rocksalt lead(II) sulfide, under an applied pressure of 4 GPa by DFT-LDA => volume 23.5 Å³/atom [experiment: PbS (Fm-3m) at ambient pressure: volume 26.15 Å³/atom (diffraction)]
B2 LuAu (space group Pm-3m) by r2SCAN meta-GGA => volume 21.5 Å³/atom [experiment: volume 21.35 Å³/atom (diffraction)]
ScGaN2 (space group R-3m) by PET-OMAD-S (machine-learned potential) => volume 10.3 Å³/atom
hcp zinc (space group P63/mmc) by GGA-PBEsol => volume 14.0 Å³/atom [experiment: volume 15.21 Å³/atom (diffraction)]
CuAu-ordered Ga0.5Al0.5As by RPBE => volume 24.6 Å³/atom
GeSi3 (space group P-4m2) by r2SCAN meta-GGA => volume 20.7 Å³/atom
NiSi3P4 (space group I-42m) by GGA-PBE => volume 17.8 Å³/atom [experiment: volume 17.22 Å³/atom (diffraction)]
Ga3N2Sb (space group I-4m2) by GGA-PBEsol => volume 16.2 Å³/atom
hexagonal tantalum diboride by PET-OMAD-S (machine-learned potential) => volume 9.0 Å³/atom [experiment: volume 8.93 Å³/atom (diffraction)]
brucite MgH2O2 (space group P-3m1) by PBE+D3(BJ) => volume 8.0 Å³/atom [experiment: volume 8.15 Å³/atom (diffraction)]
ordered In0.5Al0.5P (space group P3m1) by GFN1-xTB (tight binding) => volume 23.8 Å³/atom
hcp cadmium, under an applied pressure of 2 GPa by DFT-LDA => volume 19.8 Å³/atom [experiment: Cd (P63/mmc) at ambient pressure: volume 21.59 Å³/atom (diffraction)]
AlBP2 (space group P-4m2), under an applied pressure of 10 GPa by PET-OMAD-S (machine-learned potential) => volume 14.5 Å³/atom
LaLiSi (space group P63/mmc) by GGA-PBEsol => volume 22.4 Å³/atom
ordered Ge0.5Si0.5C (space group R3m), ε_biax = +3% in the (0001) plane by GGA-PBEsol => volume 12.2 Å³/atom
PdIn (space group Pm-3m) by r2SCAN meta-GGA => volume 17.4 Å³/atom